DFT results

Calculations on diamond (carbon) (+0.5% equibiaxial strain in (001)) with Tersoff (force field) yield a volume of 6 Å³ per atom. In the lab, unstrained C (Fd-3m) shows a volume of 5.67 Å³/atom (293 K, diffraction).

Calculations on ZrTiSi2 (Cmmm) with DFT (PBEsol) yield a computed band gap Eg of 0.0 eV.

Calculations on Co (Fm-3m) (spins alternating (001) planes) with DFT (PBEsol) yield an electronic DOS in a window of about ±0.4 eV centered on the Fermi energy of 2.166 states/eV per atom and a largest local spin magnetic moment μ_spin of 0.000 Bohr magnetons. As measured, Co (cubic close-packed (fcc), nanocrystalline, Fm-3m) has an ordered moment of 1.8 μB (film, 21.6 nm, for Co, 300 K, SQUID magnetometry).

With r2SCAN meta-GGA, we obtain for PbAlIn2Sr2 (P3m1, No. 156) (+3.6% uniaxial deformation along [1-100]) an electronic DOS in a window of about ±0.2 eV centered on the Fermi energy of 0.494 states/eV per atom.

Calculations on ZrHfSr2O6 (I4/m, No. 87) with vdW-DF-cx yield a computed band gap Eg of 3.8 eV.

Calculations on Sr2OCl2 (Cmmm, No. 65) with SevenNet-0+D3(BJ) (machine-learned potential) yield a volume of 24 Å³ per atom.

Calculations on In3AsSb2 (Imm2, No. 44) (P = 4 GPa) with DFT (PBEsol) yield a lowest q = 0 optical phonon frequency ν_opt (minus sign if imaginary) of 34.27 1/cm.

Calculations on SiGe7 (P3m1) with revTPSS (remark: doubtful: it includes the strain energy of another functional's geometry) yield a formation energy from the elements of 0.0 eV per atom.